Computed values

Formula & Space group & Case & experiment & Method & Result \\
\hline
tetragonal Sn2AlZr5 (101) surface & I4/mcm & - & - & r2SCAN & WF 3.68 eV \\
orthorhombic SnGa2MgN4 & Pmn21 & - & - & HSE06 & computed energy band gap 2.57 eV \\
cubic ZnBa2TeO6 & Fm-3m & temperature: 300 & - & Boltzmann equation in the hybrid HSE06 & average lattice thermal conductivity at 300 K from the Boltzmann transport equation (HSE06) 3.76 W/(m·K); HSE06 Boltzmann-transport lattice thermal conductivity κl along the poorest-conducting direction at 300 K 3.76 W/(m·K); max-to-min anisotropy ratio of the phonon thermal conductivity at 300 K from HSE06 BTE calculations 1.00; average phonon linewidth as a percentage of frequency at 300 K from a BTE calculation at the HSE06 level 2.42 % \\
příbramite (CuSbSe2) & Pnma & - & formation enthalpy -98.49 kJ/mol, or -0.2552 eV/atom (powder, 298 K, EMF) & HSE06+D3 & ΔHf -0.26 eV/atom \\
Ag2CdSiTe4 & I-42m & - & - & derived from AMSET without the carriers' screening of phonons (r²SCAN's bands fitted to HSE06's, with spin-orbit coupling), and from the phonons' Boltzmann equation (r²SCAN+rVV10) & ZT_max (p-type, T = 600 K, κph scaled from 300 K) 1.13 \\
tetragonal CoCuSr2N2 (001) surface & P42/mnm & - & - & r2SCAN & WF 1.87 eV \\
tetragonal SnCdAg2Te4 & I-42m & - & - & r²SCAN+rVV10 & lattice thermal conductivity along the most conductive direction at 300 K (BTE, r2SCAN) 1.00 W/(m·K) \\
monoclinic In3PtBa2 & Cm & - & - & r2SCAN & theoretical density 7.35 g/cm3 \\